Simulation summary

## Ni3GeTe2, isolated sheet, two layers, parallel, Te over Te
r2SCAN+D3(BJ) results
unit-cell parameter a: 3.900 angstrom
average distance from each atom to its closest neighbor: 2.458 angstrom
thickness between the outermost atoms: 13.91 angstrom
vertical separation of the two layer centers: 8.773 angstrom

## GaAlSeS in P3m1
HSE06+D3 results
unit-cell parameter a: 3.668 angstrom
unit-cell edge length c: 8.112 angstrom
ρ: 3.649 g/cm3
average distance from each atom to its closest neighbor: 2.384 angstrom
mean nearest-neighbour (NN) distance of aluminum for a coordination number of 4: 2.370 angstrom

## Ti2Ni in I4/mmm
r2SCAN results
unit-cell parameter a: 2.992 angstrom
unit-cell edge length c: 9.680 angstrom
ρ: 5.919 g/cm3
average distance from each atom to its closest neighbor: 2.605 angstrom
mean nearest-neighbour (NN) distance of nickel for a coordination number of 8: 2.605 angstrom

## InSb2Te4, sheet
r2SCAN+D3(BJ) results
unit-cell parameter a: 4.289 angstrom
average distance from each atom to its closest neighbor: 3.026 angstrom
thickness between the outermost atoms: 10.99 angstrom

## MgIrZn in Amm2
PBEsol results
unit-cell parameter a: 4.280 angstrom
length of lattice vector b: 3.033 angstrom
unit-cell edge length c: 13.41 angstrom
ρ: 10.76 g/cm3
average distance from each atom to its closest neighbor: 2.656 angstrom
mean nearest-neighbour (NN) distance of iridium for a coordination number of 12: 2.750 angstrom

## ordered Hg0.5Cd0.5S0.5Te0.5 in R3m
r2SCAN results
unit-cell parameter a: 4.423 angstrom
unit-cell edge length c: 21.63 angstrom
ρ: 6.426 g/cm3
average distance from each atom to its closest neighbor: 2.626 angstrom
mean nearest-neighbour (NN) distance of mercury for a coordination number of 4: 2.701 angstrom

## PdNiSi in P4/nmm
r2SCAN results
unit-cell parameter a: 3.533 angstrom
unit-cell edge length c: 6.041 angstrom
ρ: 8.509 g/cm3
average distance from each atom to its closest neighbor: 2.319 angstrom
mean nearest-neighbour (NN) distance of nickel for a coordination number of 8: 2.394 angstrom

## 1T-niobium ditelluride
rev-vdW-DF2 results
unit-cell parameter a: 3.672 angstrom
unit-cell edge length c: 6.798 angstrom
ρ: 7.282 g/cm3
average distance from each atom to its closest neighbor: 2.805 angstrom
mean nearest-neighbour (NN) distance of niobium for a coordination number of 6: 2.805 angstrom
experimental value: NbTe2 (C2/m): density = 7.6 g/cm³; NbTe2 (P-3m1): a = 3.66 Å (nanostructure)

## ordered Hf0.25Zr0.25Ti0.5N in P2/m
r2SCAN results
unit-cell parameter a: 5.367 angstrom
length of lattice vector b: 3.127 angstrom
unit-cell edge length c: 5.418 angstrom
ρ: 8.172 g/cm3
average distance from each atom to its closest neighbor: 2.180 angstrom
conventional-cell β: 109.6 °

## Ir2Si in Pnma
r2SCAN results
unit-cell parameter a: 5.292 angstrom
length of lattice vector b: 3.992 angstrom
unit-cell edge length c: 7.681 angstrom
ρ: 16.89 g/cm3
average distance from each atom to its closest neighbor: 2.427 angstrom
mean nearest-neighbour (NN) distance of silicon for a coordination number of 7: 2.480 angstrom
experimental value: density = 17.066 g/cm³ (X-ray)

## CoAlGe in P4/nmm
PBEsol results
unit-cell parameter a: 3.882 angstrom
unit-cell edge length c: 5.512 angstrom
ρ: 6.338 g/cm3
average distance from each atom to its closest neighbor: 2.446 angstrom
mean nearest-neighbour (NN) distance of germanium for a coordination number of 10: 2.623 angstrom

## ordered Zr0.5Ti0.5Se2 in C2/m
r2SCAN+D3(BJ) results
unit-cell parameter a: 13.74 angstrom
length of lattice vector b: 3.670 angstrom
unit-cell edge length c: 6.359 angstrom
ρ: 5.305 g/cm3
average distance from each atom to its closest neighbor: 2.588 angstrom
conventional-cell β: 117.4 °